10% ZnSe-alloyed ZnTe:Li (N_Li = 10^20.6 cm⁻³, T_growth = 1000 °C, anion share = 1) by our DFT code (r2SCAN) → log₁₀ of the hole density in cm⁻³ 20.43, log₁₀ solid solubility (cm⁻³) 20.74, chemical-potential supersaturation -0.0373 eV
ErRhGa (space group Pnma) by r²SCAN → ΔE_f -0.98 eV/atom
FeB-type CuYb by r²SCAN → theoretical density 9.13 g/cm3, E_hull (compound itself excluded from the hull) -28 meV per atom, cohesive energy 3.19 eV/atom, D(E_F) 0.81 per eV per atom
LaSbSe (space group #129) by r2SCAN+rVV10 → theoretical density 6.73 g/cm3, E_hull (compound itself excluded from the hull) 7 meV per atom, cohesive energy 5.01 eV/atom, D(E_F) 0.05 per eV per atom
fluorite-type PtAl2 (space group Fm-3m) by r²SCAN → ΔE_f -0.97 eV/atom; vs measured: formation enthalpy -252 kJ/mol (quoted from the de Boer and Pretorius compilations)
ZnTe, doped with 10^16.9 cm⁻³ Li, grown at 520 °C with anion share 1 by VASP (PBEsol) (remark: in holes, at the solubility limit) → log₁₀(doping limit/cm⁻³) 19.89
B6Ca4O13 (space group #217) by r²SCAN → ΔE_f -2.88 eV/atom
CsGeIr (space group #194), (0001) facet, another cut of the same face by r²SCAN → specific surface energy 0.68 J m-2
Ba2Ge (space group #62), (001) facet by RPBE → E_ad of N using RPBE 0.02 eV
Sc2Ir3Si (space group P63/mmc) by r²SCAN → theoretical density 12.13 g/cm3, E_hull (compound itself excluded from the hull) 17 meV per atom, cohesive energy 6.74 eV/atom, D(E_F) 0.50 per eV per atom
In4Ni (space group #65) by r²SCAN → cell volume per atom 22.2 Å^3/atom
CoCsSn4 (space group #140) by GGA-PBE → cell volume per atom 31.6 Å^3/atom
As2SSi2 (space group #9) by HSE → calculated lowest direct bandgap 2.21 eV
CuLaS2 (space group #14) by r²SCAN → theoretical density 5.33 g/cm3, cohesive energy 5.13 eV/atom; vs measured: density 5.3 g/cm³ (monoclinic, single crystal, X-ray density)
Li6O2Te (space group #227) by r²SCAN → calculated E_gap 3.94 eV
Ba2CuIO2 (space group #166) by the study of doping limits (r2SCAN+rVV10, against HSE06's band edges) → E_pin(p-type) − E_VBM 0.39 eV, n-type Fermi-level pinning position below the conduction band edge 1.03 eV
sulvanite-type copper vanadium selenide by DD-r2SCANH with spin-orbit coupling → calculated E_gap 1.77 eV
Ta-doped WSe2 (10^19.4 cm⁻³) grown at 1100 °C with an anion share of 0.6 by HSE06 with PBEsol spin-orbit shift → acceptor energy level 0.151 eV
GeLuO6Sb (space group #149) by HSE → calculated E_gap 5.32 eV
CoBe3 (space group Pm-3m), (110) surface, no spin by GGA-PBE → work function φ 4.63 eV
4H-SiC, doped with 10^18 cm⁻³ Ga, grown at 1900 °C with anion share 0.8 by VASP (PBEsol) → log₁₀ of the hole density in cm⁻³ 17.45, acceptor energy level 0.160 eV, log10 of the compensating charge concentration in cm⁻³ 14.04, log₁₀ solid solubility (cm⁻³) 19.37, chemical-potential supersaturation -0.663 eV
AsCu2NTh (space group #63) by r²SCAN → cell volume per atom 15.1 Å^3/atom
diamond NV⁻ (back-site Ge+Ge) at strain ε = (−2, −2, −1)% by our DFT code (PBE, 216 sites) → ZFS parameter D 2389 MHz, anisotropic component b of the hyperfine interaction with ¹³C at C1 24.5 MHz
AsMnRh (space group #189) by r²SCAN → largest local moment 3.94 μ_B, magnetization 0.00 T, magnitude of the spin polarization at the Fermi level 0.0 %, energy advantage of parallel spin alignment over the best alternative arrangement -15 meV per magnetic atom; vs measured: ordered moment 3.55 μB (for Mn, roughly, at 6 K, by neutron diffraction)
hcp Ag (space group P63/mmc) by r²SCAN → ΔE_f 0.00 eV/atom
AgCrNaO5 (space group #15) by r2SCAN+U → theoretical density 4.12 g/cm3, D(E_F) 0.154 per eV per atom
Be2Gd2O5 (space group #15) by r²SCAN → calculated E_gap 4.39 eV
Ir4OSb2Sn2Zr4 (space group #35), NM calculation by r²SCAN → theoretical density 10.34 g/cm3, cohesive energy 6.03 eV/atom, D(E_F) 0.708 per eV per atom
BaGeLi2Se4 (space group #121), start: r²SCAN by G₀W₀@r2SCAN → minimum over k of E_c(k) − E_v(k) in r2SCAN-based G0W0 2.99 eV, ΔE_g (direct minus fundamental, G0W0 from r²SCAN) 0.00 eV; vs measured: band gap 2.4 eV (powder)
AuNaSn (space group #62), (011) facet by r²SCAN → work function φ 3.15 eV
BC4PSi4 (space group #156) by r²SCAN → ΔE_f -0.28 eV/atom
H4MgSr (space group #36) by r²SCAN → theoretical density 2.59 g/cm3, E_hull (compound itself excluded from the hull) -6 meV per atom, cohesive energy 2.63 eV/atom